Simulation summary

r2SCAN predicts that NaScO<sub>2</sub> (space group No. 166) (at a pressure of 12 GPa) has a volume of 14.4 Å³ per atom.
r2SCAN predicts that Pb<sub>3</sub>ZnSeTe<sub>3</sub> (space group No. 38) has a volume of 33.1 Å³ per atom.
SevenNet-l3i5 (machine-learned potential) gives LaAgIn<sub>5</sub> (space group No. 123) a volume of 26.3 Å³ per atom.
r2SCAN+rVV10 gives Pb<sub>2</sub>BiNbO<sub>6</sub> (space group No. 12) a volume of 14.9 Å³ per atom.
PET-OMat-S (machine-learned potential) predicts that BaInP (space group P3m1) has a volume of 32.4 Å³ per atom.
PET-OMat-S (machine-learned potential) predicts that Sn<sub>4</sub>AsI<sub>5</sub> (space group No. 12) has a volume of 39.3 Å³ per atom.
HSE06 gives Mo3RuN4 (space group P-3m1) a volume of 9.8 Å³ per atom.
HSE06+D3 predicts that HOF (space group No. 19) (at a pressure of 1 GPa) has a volume of 9.3 Å³ per atom.
HISS gives RuGe2 (space group I4/mcm) a volume of 15.0 Å³ per atom.
AM05 predicts that V<sub>2</sub>MoAu (space group No. 123) has a volume of 14.5 Å³ per atom.
PBEsol predicts that RuNi<sub>2</sub>Al<sub>3</sub> (space group No. 164) has a volume of 12.3 Å³ per atom.
PET-OMat-S (machine-learned potential) predicts that Ce<sub>2</sub>N<sub>2</sub>Se (space group No. 164) (under biaxial strain of -3% in the (0001) plane) has a volume of 18.1 Å³ per atom.
MS-B86bl predicts that ordered Ga<sub>0.5</sub>Al<sub>0.5</sub>P<sub>0.25</sub>Sb<sub>0.75</sub> (space group No. 160) has a volume of 27.5 Å³ per atom.
Measurements on MoP (P-6m2) find a volume of 14.35 Å³/atom (diffraction). PBEsol gives WC-type molybdenum phosphide a volume of 14.1 Å³ per atom.
SOGGA gives Cd3HgSb4P4 (space group R3m) a volume of 22.1 Å³ per atom.
In experiments on unstrained YSi2 (P6/mmm), the volume is 17.53 Å³/atom (diffraction). SevenNet-0 (machine-learned potential) predicts that hexagonal yttrium disilicide (uniaxial strain ε = +3.6% along [1-100]) has a volume of 19.3 Å³ per atom.